DFT results

Crystal; Symmetry; Case; Functional; Remark; Result; measured
trigonal CaAu2AgZn2; P-3m1, no. 164; -; PET-OMAD-S (machine-learned potential); -; "Hill-averaged shear modulus GH 27.15 GPa; Young's modulus (Voigt–Reuss–Hill average) 72.34 GPa; elastic stiffness c11 147.6 GPa; elastic stiffness c12 85.77 GPa; elastic stiffness c13 49.80 GPa; elastic stiffness c33 65.12 GPa"; -
Ti3AuAl2; Cmmm; (100) surface, 7.8 Å film; GGA-PBEsol; -; density of states within about 0.2 eV of the Fermi energy 1.113 states/eV per atom; -
Cr2Ti3NbN6; P3m1; Mo substituting for Nb, 1 in 4; GGA-PBEsol; -; "density of states within about 0.4 eV of the Fermi energy 0.449 states/eV per atom; spin polarisation in the vicinity of the Fermi level 6.81 %; net spin magnetization integrated over the cell 16.43 μ_B; highest spin moment of any atom 1.968 μ_B"; -
monoclinic iodine (I); C2, no. 5; substitutional Se dopant (site 3 of 4), 1 out of 24; rVV10; -; "theoretical width of the largest electronic gap close to EF 0.462 eV; theoretical E_LUMO − E_HOMO 0.217 eV"; undoped I2 (orthorhombic): band gap 1.3 eV (approximate value)
tetragonal Au5Ag4Al; P4/mmm, no. 123; (1 1 0) face, d_slab = 8.3 Å; GGA-PBEsol; -; surface energy γ 1.12 J m⁻²; -
D022 vanadium trialuminide; -; -; MS2; -; density of states within about 0.4 eV of the Fermi energy 0.257 states/eV per atom; -
triclinic MgGaAlSe3Te; P1, no. 1; -; r²SCAN; -; "hole effective mass mh* harmonically averaged over directions 0.989 m_0; Hill-averaged shear modulus GH 20.12 GPa; Young's modulus (Voigt–Reuss–Hill average) 51.00 GPa; Voigt-Reuss-Hill Poisson ratio ν_VRH 0.267; polycrystalline longitudinal elastic wave velocity vl 3.875 km s⁻¹; transverse wave speed cT in a polycrystalline solid 2.184 km s⁻¹"; -
orthorhombic FrAgS; Cmcm, no. 63; -; HSE06; -; theoretical energy gap 2.68 eV; -
tetragonal Ti2MoSi2; P4/mbm, no. 127; substitutional W impurity at the Mo site, 1 out of 6; LDA; doubtful: it includes the strain energy of another functional's geometry; energy of substitution 0.19 eV; -
orthorhombic ZrGe2Si3N8; Imm2, no. 44; substitutional C impurity at the N site (next to 1 Ge and 3 Si), 1 out of 16; LDA; -; "net spin magnetization integrated over the cell 0.951 μ_B; highest spin moment of any atom 0.158 μ_B"; -
trigonal Pb2SnSSe2; P-3m1, no. 164; -; r²SCAN; -; "cell parameter a 4.284 Å; c 10.51 Å"; -
FeB-type hafnium monosilicide; -; -; r²SCAN; -; "cell parameter a 6.864 Å; b 3.769 Å; c 5.221 Å; ρ 10.16 g/cm^3; mean nearest-neighbour (NN) spacing 2.575 Å; shortest interatomic distance d_min 2.451 Å"; a = 6.889, b = 3.772, c = 5.223 Å (diffraction, on the paper's own axes), density 10.27 g/cm³ (FeB type)
trigonal SnPt4Se10; P-3m1, no. 164; -; optPBE-vdW; -; density of states within about 0.4 eV of the Fermi energy 0.213 states/eV per atom; -
monoclinic In6AlP7; C2, no. 5; substitutional Ga impurity at the In site (site 3 of 3), 1 out of 12; r²SCAN; -; energy of substitution -0.17 eV; -
trigonal FeCo5Pd2; P3m1, no. 156; -; r²SCAN; -; heat of formation 0.05 eV atom⁻¹; -
orthorhombic MgZr3Pt2PdAl2; Amm2, no. 38; -; HSE06; doubtful: it includes the strain energy of another functional's geometry; heat of formation -1.00 eV atom⁻¹; -
hexagonal nickel polonide (NiPo); P6_3/mmc, no. 194; neutral Po vacancy defect, 32 atoms per supercell; GGA-PBEsol; -; density of states within about 0.4 eV of the Fermi energy 0.663 states/eV per atom; -
hexagonal CaRu6P4; P-6m2, no. 187; neutral P vacancy defect (6-fold site), 33 atoms per supercell; HSE12; -; density of states within about 0.4 eV of the Fermi energy 0.342 states/eV per atom; -
Li2CaGe; Fm-3m; (110) surface, 13.9 Å film; WC; doubtful: it includes the strain energy of another functional's geometry; surface energy γ 0.84 J m⁻²; -
tetragonal Co3Pd5; P4/mmm, no. 123; substitutional Ir impurity at the Co site (site 2 of 2), 16.7% Ir doping; HLE17; -; "density of states within about 0.4 eV of the Fermi energy 0.753 states/eV per atom; spin polarisation in the vicinity of the Fermi level -58.83 %; net spin magnetization integrated over the cell 14.09 μ_B; highest spin moment of any atom 2.111 μ_B"; -
monoclinic In6GaAlN8; Pm, no. 6; neutral N vacancy defect (site 8 of 8), 32 atoms per supercell; r²SCAN; doubtful; "net spin magnetization integrated over the cell 0.499 μ_B; highest spin moment of any atom 0.020 μ_B"; -
hexagonal Y2PtAs2; P6_3mc, no. 186; (11-20) face, d_slab = 8.5 Å; GGA-PBEsol; -; electron affinity 3.83 eV; -
cubic nickel antimony sulfide (NiSbS); P2_13, no. 198; (0 0 1) face, d_slab = 5.9 Å; GGA-PBEsol; -; density of states within about 0.2 eV of the Fermi energy 0.650 states/eV per atom; -
CuS; F-43m; -; HSE06; -; density of states within about 0.4 eV of the Fermi energy 0.628 states/eV per atom; -
cubic Ra2LuMoO6; Fm-3m, no. 225; (1 1 0) face, d_slab = 8.9 Å; r²SCAN; -; "mean nearest-neighbour (NN) spacing 2.147 Å; extent of the slab's atomic coordinates along the surface normal 8.444 Å; shortest interatomic distance d_min 1.776 Å"; -
monoclinic In3Se2S2; C2/m, no. 12; -; MS-B86bl; -; density of states within about 0.2 eV of the Fermi energy 0.186 states/eV per atom; -
Ti2Nb4N3; Cm; W substituting for Nb (site 3 of 3), 1 in 12; r²SCAN; -; energy of substitution 0.98 eV; -
tetragonal La2Pt2In; P4/mbm, no. 127; -; MS0; -; theoretical energy gap 0.00 eV; -
Ti2ZrMoC4; R3m; neutral Mo-on-Zr antisite, 32-atom cell; BLYP; -; density of states within about 0.4 eV of the Fermi energy 0.334 states/eV per atom; -
Y2SnC; P63/mmc; (11-20) surface, 5.4 Å film; PET-OMat-S (machine-learned potential); -; surface energy γ 1.05 J m⁻²; -
orthorhombic HfTiGe4; Amm2, no. 38; -; vdW-DF2; -; density of states within about 0.2 eV of the Fermi energy 0.319 states/eV per atom; -
monoclinic CsAu2F7; C2/c, no. 15; (0 0 1) face, d_slab = 12.6 Å; HSE06; -; electron affinity 5.08 eV; -